DFT results

IrPt3Si2 [P-4m2, no. 115] by GGA-PBEsol (remark: without LO-TO splitting) -> top zone-centre optical mode 434 cm^-1
AuBa2Sr [Amm2, no. 38] by r2SCAN+SOC -> ΔH_f -0.37 eV/atom
CaRh3InGe [P-6m2] by optB88-vdW (remark: doubtful) -> density of electronic states g(E) within roughly 0.2 eV on either side of the Fermi level 0.680 states/eV per atom
Ga2LaY [Amm2, no. 38] by r²SCAN -> resistivity ρ at 300 K 88.2 μΩ cm
SiTiZr [Fmmm, no. 69] by GGA-PBEsol -> bulk modulus 135 GPa
CoFeNi2 [P4/mmm, no. 123], (001) in-plane biaxial strain of -1% by MACE-MPA-0 (machine-learned potential) -> volume 11.1 Å³/atom
hcp Ru [P63/mmc], +1.5% uniaxial strain along [0001] by GGA-PBEsol (remark: without LO-TO splitting) -> top zone-centre optical mode 245 cm^-1
Sn2Sr [P-3m1, no. 164] by r²SCAN -> elastic stiffness coefficient c33 47.25 GPa, elastic stiffness coefficient c44 27.75 GPa, ν_VRH 0.266, polycrystalline longitudinal sound velocity 3.512 km s⁻¹, transverse acoustic velocity v_T in polycrystalline form 1.983 km s⁻¹, Θ_D (elastic) 204.4 K
Ta4W3 [I4/mmm, no. 139] by EAM (force field) -> bulk modulus 233 GPa
BaCl6MgTl2 [R-3, no. 148] by LDA -> ΔH_f -1.82 eV/atom
ordered Al0.5In0.5WO4 [P-3m1, no. 164] by PET-OMat-S (machine-learned potential) -> elastic stiffness coefficient c44 19.62 GPa, ν_VRH 0.231, polycrystalline longitudinal sound velocity 3.703 km s⁻¹, transverse acoustic velocity v_T in polycrystalline form 2.191 km s⁻¹, Θ_D (elastic) 279.2 K
Se5Sn4Sr [Immm, no. 71], -1% uniaxial deformation along [010] by HISS -> theoretical E_g^dir 0.592 eV, strain energy E_s 1.178 meV atom⁻¹, applied uniaxial stress (σ > 0 for tension) -1.373 GPa
Cu2Ge2YZr [P-6m2, no. 187] by r²SCAN -> ΔH_f -0.68 eV/atom
FeGaIrSc [F-43m, no. 216] by r²SCAN (remark: doubtful: the run may have ended in a false, metastable or unconverged electronic or spin state) -> lowest zone-center optical phonon frequency (negative if imaginary) -83.85 cm^-1
Au2Sb [Fm-3m, no. 225] by OFR2 -> ΔH_f 0.10 eV/atom
2H-MoTe2 [P63/mmc] by PBEsol on HSE06 bands+SOC -> basal-plane hole mobility at room temperature 129.4 cm2/V·s, c-axis μ_p at room temperature 62.84 cm2/V·s, μ_p (∥ stress, 300 K) 129.4 cm2/V·s, mean transverse hole mobility μ_h (⊥ loading axis, T = 300 K) 96.11 cm2/V·s
Hf2S2Se4Sn [C2, no. 5] by r2SCAN+D3(BJ) (remark: without LO-TO splitting) -> top zone-centre optical mode 298 cm^-1
Ba3MgO4 [Pm-3m] by r²SCAN -> hole effective mass m_h* harmonically averaged over directions 0.871 m_0
AgBC4N4 [P-43m] by ωB97X -> theoretical E_g^dir 11.30 eV
MgSe (magnesium selenide) [Pmmn, no. 59] by GGA-PBEsol -> volume 28.1 Å³/atom
IrPS [P213], +3.6% uniaxial strain along [001], other dimensions held by HSE06 -> lowest zone-center optical phonon frequency (negative if imaginary) 135.6 cm^-1
Ag3Pt [Pm-3m, no. 221], +3% uniaxial deformation along [111] by r²SCAN (remark: doubtful) -> average v_F 10.05 10⁵ m/s
SrZnO2 (strontium zinc oxide) [Cmcm, no. 63] by HSE06 -> volume 13.9 Å³/atom; vs experiment: SrZnO2 (Pnma): volume = 13.90 Å³/atom (diffraction)
AgH4MoNS4 [I-4, no. 82] by MS2 (remark: doubtful: it includes the strain energy of another functional's geometry) -> ΔH_f -0.35 eV/atom